Calculated properties

formula; space group; case; method; volume [Å³ per atom]; observed
Sc4PAs3; Cmmm; uniaxial [010] strain of -3%; DFT-r2SCAN; 19.7; -
Hf2TiS5Se; Cm; uniaxial [100] strain of +3%; r2SCAN+D3(BJ); 22.2; -
In3Al2P2Sb3; R3m; -; DFT-HSE06; 28.8; -
LaYPtCu; Amm2; -; optPBE-vdW; 23.9; -
ilmenite-type magnesium metagermanate; -; uniaxial [0001] strain of -0.5%; DFT-r2SCAN; 9.7; unstrained MgGeO3 (R-3): volume 9.67 Å³/atom (diffraction)
HfPtS2; R-3m; -; PET-OMat-S (machine-learned potential); 20.3; -
KCuSe; Cmcm; -; DFT-PBEsol; 26.9; KCuSe (P63/mmc): volume 24.06 Å³/atom (diffraction)
LaYInAl; F-43m; -; SCAN+rVV10; 26.9; -
Cu2CdGeSe3Te; Cm; uniaxial [010] strain of +0.5%; MACE-MPA-0 (machine-learned potential); 25.4; -
half-Heusler TaIrSn; -; -; DFT-r2SCAN; 19.8; -
RuPt2Cd; P4/mmm; -; optPBE-vdW; 16.3; -
Ba8Sb3As; Amm2; -; DFT-PBEsol; 39.7; -